Zn2SbBr [No. 115] by PET-OMAD-S (machine-learned potential) -> lowest optical phonon at the zone centre (negative if imaginary) 42.45 cm⁻¹
CaGeP2O8 [No. 12] by hybrid DFT (HSE06) -> volume 11.7 Å³/atom; vs experimental value: CaGeP2O8 (C2/c): volume = 11.48 Å³/atom (293 K, diffraction)
Zr2ZnN [No. 63] by PET-OMat-S (machine-learned potential) (remark: without LO-TO splitting) -> highest zone-center phonon frequency 518 cm-1
Ta2CN [No. 156], -3% (0001) biaxial strain by DFT-PBEsol -> volume 12.8 Å³/atom
CaPd7 [No. 225] by DFT (LDA) -> density of states within about 0.2 eV of the Fermi level 1.323 states/eV per atom
K2B2ZrO6 [No. 166] by TASK -> computed band gap 5.01 eV
RhZr [No. 221] by AM05 (remark: without LO-TO splitting) -> highest zone-center phonon frequency 167 cm-1
In2AlGaB2N6 [No. 1] by GLLB-SC -> computed band gap 2.92 eV
AuCoTe2 [No. 194] by hybrid DFT (HSE06) -> computed band gap 0.00 eV
Ag2B2SeTe3 [C2] by DFT (LDA) -> volume 21.5 Å³/atom
MgCdSc8Zr2 [No. 139] by vdW-DF2 -> formation energy -0.04 eV/atom
Zr2PdH2 [No. 139] by vdW-DF2 -> formation energy -0.52 eV/atom